Compound; Space group; System; Theory; Remark; Result; expt.
NbW₄Mo; C2/m, No. 12; +1.5% strain applied along the [010] axis; PBEsol; -; "density of states within about 0.2 eV of the Fermi level 0.404 states/eV per atom; energy relative to the unstrained cell 3.722 meV/atom; uniaxial stress, positive in tension 4.986 GPa"; -
AgNbO₃ (silver metaniobate); P4mm, No. 99; -; RPA@r²SCAN; -; energy of formation -1.98 eV per atom; -
Zn₂HfO₄; C2/m, No. 12; (010) plane strained biaxially by +1%, remaining dimensions unchanged; r2SCAN; -; lowest optical phonon at the zone centre (negative if imaginary) 85.89 cm⁻¹; -
InGa4P2Sb3; R3m; at 4 GPa; LDA; -; volume 24.4 Å³ per atom; -
WCo₅; P6̄2m, No. 189; using the CuCo₅ cell parameters; PBEsol; -; lowest optical phonon at the zone centre (negative if imaginary) 154.9 cm⁻¹; -
α-cristobalite silicon(IV) oxide; P4₁2₁2, No. 92; +1% strain applied along the [001] axis; HSE06; -; mean transverse strain 0.110 %; -
MoWTi2Si4; Pmm2; -; PBEsol; -; energy of formation -0.40 eV per atom; -
TiSe₂Cl₂; P1̄, No. 2; -; PET-OMAD-S+D3(BJ) (machine-learned potential); -; "shear modulus (Hill average) 20.99 GPa; Young's modulus (Hill average) 52.37 GPa; Poisson's ratio (Hill average) 0.247"; -
CdHfO3; R-3; on the lattice of MgHfO3; DD-RSH-CAM; -; calculated smallest direct gap 6.755 eV; -
Na₂BaS₂; P3̄m1, No. 164; -; PBEsol; -; elastic Debye temperature 291.8 K; -
In₃Ni₂; Immm, No. 71; -; BEEF-vdW; -; energy of formation 0.06 eV per atom; In3Ni2 (P-3m1): formation enthalpy -103.6 kJ/mol (298.15 K, experimental value quoted from Schmid)
beta-molybdenum diboride; -; -; r2SCAN; -; lowest optical phonon at the zone centre (negative if imaginary) 192.3 cm⁻¹; -
LaSbS₂F₂; Pmn2₁, No. 31; +2.25% isotropic strain within the (001) plane; r2SCAN; without LO-TO splitting; top optical phonon 386 cm⁻¹; -
Mg₃Zr; P4/mmm, No. 123; -; PBEsol; -; "elastic constant C13 40.31 GPa; elastic constant C33 67.04 GPa; elastic constant C44 59.73 GPa; Poisson's ratio (Hill average) 0.244; longitudinal speed of sound in a polycrystal 5.532 km/s; transverse speed of sound in a polycrystal 3.219 km/s"; -
SiC (carborundum); P6̄m2, No. 187; uniaxial [112̄0] strain of +1%, laterally clamped; vdW-DF3-opt1; -; "energy relative to the unstrained cell 2.094 meV/atom; uniaxial stress, positive in tension 5.120 GPa"; -
Sb₂Al₂N₃P; P3m1, No. 156; -; r2SCAN; -; lowest optical phonon at the zone centre (negative if imaginary) -75.93 cm⁻¹; -
D022 NbGa₃; -; -0.8% strain applied along the [001] axis; HSEsol; -; "density of states within about 0.2 eV of the Fermi level 0.095 states/eV per atom; energy relative to the unstrained cell 0.884 meV/atom; uniaxial stress, positive in tension -2.334 GPa"; -
BaPd₂Sn₂; C2/m, No. 12; -; PBEsol; -; "density of states within about 0.2 eV of the Fermi level 0.553 states/eV per atom; Drude plasma energy (mean over directions) 4.307 eV; resistivity times mean free path, ρλ (mean over directions) 16.58 10⁻¹⁶ Ω m²"; -
In₃BN₂P₂; P4̄m2, No. 115; -0.75% isotropic strain within the (001) plane; PET-OMAD-S (machine-learned potential); -; lowest optical phonon at the zone centre (negative if imaginary) 72.71 cm⁻¹; -
V₄SiS₈; F4̄3m, No. 216; -; HSE06; -; calculated band gap 0.00 eV; -
CdI2-type silicon(IV) sulfide; -; +1.5% strain applied along the [112̄0] axis; HSE06+D3(BJ); -; calculated band gap 2.04 eV; -
SrMoF6; P312; -; PBEsol; -; volume 16.9 Å³ per atom; -
CdSe (cadmium(II) selenide); Fm3̄m, No. 225; (001) plane strained biaxially by +2%, remaining dimensions unchanged; HSE12; doubtful; calculated smallest direct gap 1.991 eV; unstrained CdSe (hexagonal, P63mc): band gap 1.74 eV
Mg₂Y₃Lu; P4/mmm, No. 123; -; r2SCAN; -; volume 29.1 Å³ per atom; -
ZrVW; P4/nmm, No. 129; -; r2SCAN; -; "density of states within about 0.2 eV of the Fermi level 1.134 states/eV per atom; Drude plasma energy (mean over directions) 4.692 eV; Drude plasma energy (in the basal plane) 5.149 eV; Drude plasma energy (along c) 3.611 eV; resistivity times mean free path, ρλ (mean over directions) 8.580 10⁻¹⁶ Ω m²; resistivity times mean free path, ρλ (in the basal plane) 7.068 10⁻¹⁶ Ω m²"; -
Hf3VCN3; Pmmm; -; PBEsol+DMFT; -; "largest lasting moment of a d shell in the paramagnet 2.274 μB; largest instantaneous moment of a d shell 2.607 μB"; -
TlAlS₂; I4/mcm, No. 140; -; AM05; without LO-TO splitting; top optical phonon 497 cm⁻¹; -
β-tritin tetranitride; -; -; PBEsol+D3(BJ); doubtful: it includes the strain energy of another functional's geometry; energy of formation 0.07 eV per atom; -
ScAgGa; Imm2, No. 44; -; PBEsol; -; volume 18.0 Å³ per atom; -
InAlP₂; P4̄m2, No. 115; (100) plane strained biaxially by +3%, remaining dimensions unchanged; GW (G0W0 from HSE06); -; calculated smallest direct gap 2.105 eV; Al0.5In0.5P (alloy, F-43m): smallest direct gap 2.69 eV (film, 5 K)
Ga₂AsSb; Cm, No. 8; +1.5% strain applied along the [100] axis; CAM-B3LYP; -; calculated smallest direct gap 2.954 eV; unstrained GaAs0.5Sb0.5 (alloy, F-43m): band gap 0.81 eV
SrCa₃S₄; P4/mmm, No. 123; +1.5% strain applied along the [110] axis; PET-OMat-S (machine-learned potential); -; "energy relative to the unstrained cell 1.796 meV/atom; uniaxial stress, positive in tension 1.514 GPa"; -